Computed values

compound; space group; case; functional; remark; result; experiment
dhcp palladium; -; under biaxial strain of +3% in the (0001) plane; PET-OMat-S (machine-learned potential); -; volume 15.8 Å³ per atom; unstrained Pd (Fm-3m): volume = 14.75 Å³/atom (diffraction)
NaLiV2O6; C2/c; -2% biaxial strain in the (001) plane; DFT-PBEsol; -; "longest distance from V to its first shell of neighbours 1.793 Å; strain normal to the (001) plane 0.955 %"; -
ordered Sn0.25Si0.25Ge0.5; Fmm2; under biaxial strain of +2% in the (001) plane; PET-OMAD-S (machine-learned potential); -; volume 26.8 Å³ per atom; -
ordered Cd0.25Zn0.75S0.5Te0.5; Cmm2; under biaxial strain of -1% in the (010) plane; DFT-r2SCAN; -; "energy relative to the unstrained cell 1.805 meV/atom; mean in-plane stress, positive in tension -1.038 GPa"; -
Nb2O3Se; P3m1; under biaxial strain of +1.5% in the (0001) plane; PBE+D3(BJ); -; "lattice constant a 3.111 Å; lattice constant c 10.37 Å; density 5.979 g/cm³; mean distance to the nearest neighbour 2.185 Å; shortest distance from O to its first shell of neighbours 2.061 Å; longest distance from O to its first shell of neighbours 2.318 Å"; -
MoVGe4; P6222; -; DFT-PBE; -; magnetic moment 0.06 μB per atom; -
Hg3K2Si2S8; C2; constrained to the K2Hg3Ge2S8 lattice; DFT-PBEsol; -; hole mass (harmonic mean over directions) 0.870 m_e; -
Pb3S2Se; P-3m1; under biaxial strain of -1% in the (0001) plane; DFT-PBEsol; -; "lattice constant a 4.176 Å; lattice constant c 20.91 Å; density 8.039 g/cm³; mean distance to the nearest neighbour 2.968 Å; shortest distance from S to its first shell of neighbours 2.947 Å; longest distance from S to its first shell of neighbours 2.951 Å"; -
Fe9PtPd2; P4/mmm; +0.5% biaxial strain in the (001) plane; DFT-PBEsol; -; strain normal to the (001) plane -0.897 %; -
Ni6SbSe2; I4mm; on the lattice of Ni6SbTe2; DFT-r2SCAN; -; density of states within about 0.2 eV of the Fermi level 0.768 states/eV per atom; -
ordered Cd0.625Mg0.375S0.875Se0.125; R3m; -; PET-MAD-S 1.6 (machine-learned potential); -; volume 24.8 Å³ per atom; -
SnPt5Si; P4/mmm; -; DFT (LDA); -; volume 15.5 Å³ per atom; -
GeSi2O6; C222; uniaxially strained by +2% along [010]; DFT-PBE; doubtful; hole mass (harmonic mean over directions) 2.886 m_e; -
MgZnO2; P3m1; P3m1 order with 17% unlike pairs; vdW-DF-C09; doubtful: it includes the strain energy of another functional's geometry; formation energy -2.31 eV per atom; -
zinc-blende gallium arsenide; -; under biaxial strain of -0.8% in the (001) plane; DFT-PBE; -; "density 5.108 g/cm³; mean distance to the nearest neighbour 2.481 Å; shortest distance from Ga to its first shell of neighbours 2.481 Å; longest distance from Ga to its first shell of neighbours 2.481 Å; strain normal to the (001) plane 0.666 %"; unstrained GaAs (cubic, F-43m): density = 5.31 g/cm³ (298 K)
CoFe3B4; Pm; uniaxially strained by +3% along [010]; PET-OMat-S (machine-learned potential); -; "energy relative to the unstrained cell 6.382 meV/atom; uniaxial stress, positive in tension 8.303 GPa"; -